Simulation summary

Within r2SCAN+rVV10, Sr4YTe5 in I4/m, No. 87 is found to have a calculated band gap of 0.0 eV.
Within r2SCAN+rVV10, BaCmAgPo3 in Cmcm, No. 63 is found to have a calculated band gap of 1.0 eV.
LiCuGeF6 in P-31c, No. 163 was studied in HSE, where its calculated band gap equals 2.6 eV.
TmAgSi in P-62m, No. 189 was studied in r²SCAN (remark: 4f levels left out), where its calculated band gap equals 0.0 eV.
Within r²SCAN, CaAuZn2Al in Imm2, No. 44 is found to have a calculated band gap of 0.0 eV.
Within r²SCAN, ordered Hf0.5Zr4.5Zn in P4/mmm, No. 123 is found to have a calculated band gap of 0.0 eV.
HfNb2Se6 in C2/m, No. 12 was studied in r2SCAN+rVV10, where its calculated band gap equals 0.0 eV.
pyrochlore Eu2Tc2O7 was studied in r²SCAN, where its calculated band gap equals 0.0 eV.
Within r²SCAN, YMoN2 in Pnma, No. 62 is found to have a calculated band gap of 0.0 eV.
Within HSE, Li2MnSiS4 in I-4, No. 82 is found to have a calculated band gap of 3.9 eV.
Within HSE, NpSnCl6 in R-3 is found to have a calculated band gap of 2.3 eV.
ZnCoFe4O8 in F-43m, No. 216 was studied in GW (G0W0@HSE06), where its calculated band gap equals 2.6 eV. Experimentally, ZnCoFe4O8 (alloy, Fd-3m) has a band gap of 1.31 eV (diffuse reflectance).
Within r²SCAN, CaY3Ga2 in Pmc21, No. 26 is found to have a calculated band gap of 0.0 eV.
CaPtO3 in R-3, No. 148 was studied in HSE, where its calculated band gap equals 3.4 eV.
Within r2SCAN+rVV10, C4H9N3O6 in P1, No. 1 is found to have a calculated band gap of 4.1 eV.
Within r²SCAN, Y4PdPt3 in Pm, No. 6 is found to have a calculated band gap of 0.0 eV.